Computed values

With r²SCAN, we obtain for Mg2PbHg4Te7 in R3m an average volume per atom of 36.6 A^3/atom.
Calculations on Pt5Au3 in R-3m with r²SCAN yield an average volume per atom of 16.1 A^3/atom.
With r²SCAN, we obtain for Ni4CuIn in F-43m an average volume per atom of 12.3 A^3/atom.
Calculations on Mo₂Nb₄Si₃Ge in Cm, No. 8 with PBEsol yield an average volume per atom of 15.3 A^3/atom.
Calculations on ZnGaSnBi₃ intermetallic in Imm2, No. 44 with PBEsol yield an average volume per atom of 33.4 A^3/atom.
In experiments on unstrained PtSn4 (Ccce), the volume is 23.39 Å³/atom (diffraction). With PET-OMat-S (machine-learned potential), we obtain for PtSn₄ intermetallic in Ccce, No. 68 (-0.5% uniaxial strain along [100]) an average volume per atom of 24.8 A^3/atom.
Calculations on Mg₄CuO₅ (magnesium copper oxide) in I4/m, No. 87 with r²SCAN yield an average volume per atom of 9.3 A^3/atom.
With PBEsol, we obtain for TaNbAsP in Cm an average volume per atom of 16.3 A^3/atom.
With MACE-MPA-0+D3(BJ) (machine-learned potential), we obtain for In5Ga3Te4Se4 in P3m1 (at 6 GPa) an average volume per atom of 26.0 A^3/atom.
With rev-vdW-DF2, we obtain for Hf₂TaSe₆ (hafnium tantalum selenide) in R3̄, No. 148 (+1.6% biaxial strain in the (0001) plane) an average volume per atom of 24.2 A^3/atom.
With PET-OMat-S (machine-learned potential), we obtain for Ta₃Ru₃Pd₂ intermetallic in Pmmm, No. 47 an average volume per atom of 15.6 A^3/atom.
Calculations on Cd₃Hg₂Zn₃S₈ (cadmium mercury zinc sulfide) in P3m1, No. 156 (-0.5% uniaxial strain along [0001]) with r²SCAN yield an average volume per atom of 23.3 A^3/atom.
With PBEsol, we obtain for Ag3BiSe4 in Amm2 an average volume per atom of 25.3 A^3/atom.
With PBEsol, we obtain for HfTi2Zn2Al2 in C2/m an average volume per atom of 16.0 A^3/atom.
Calculations on TaNbS4 in P-3m1 with HSE06+D3(BJ) yield an average volume per atom of 17.9 A^3/atom.
Experimentally, CaCO3 (R-3c) at ambient pressure has a volume of 12.25 Å³/atom (diffraction). Calculations on post-aragonite CaCO3 in Pmmn (at 4 GPa) with rSCAN yield an average volume per atom of 9.9 A^3/atom.
Calculations on Cr₆SnSi (chromium tin silicide) in R3̄, No. 148 with PBEsol yield an average volume per atom of 12.3 A^3/atom.
With r²SCAN, we obtain for Cd2SnSSe2 in P-3m1 an average volume per atom of 23.5 A^3/atom.
Calculations on MgHfTe₂ (magnesium hafnium telluride) in P6₃/mmc, No. 194 with r²SCAN+rVV10 yield an average volume per atom of 24.6 A^3/atom.
Experiment gives CuH (P63mc) a volume of 8.36 Å³/atom (diffraction). With LDA, we obtain for NaCl-type copper(I) hydride an average volume per atom of 6.8 A^3/atom.
With PBEsol, we obtain for FeSbTe in P2₁/c, No. 14 (+0.75% uniaxial strain along [100]) an average volume per atom of 19.8 A^3/atom.
With rev-vdW-DF2, we obtain for Sn₅S₂Se₄Te₄ in P3m1, No. 156 an average volume per atom of 27.6 A^3/atom.
Calculations on Al₄GeO₄ in Cmc2₁, No. 36 with HSE06 yield an average volume per atom of 15.6 A^3/atom.
With CHGNet 0.3.0 (machine-learned potential), we obtain for Ni₂CuIO₆ in R3, No. 146 an average volume per atom of 11.0 A^3/atom.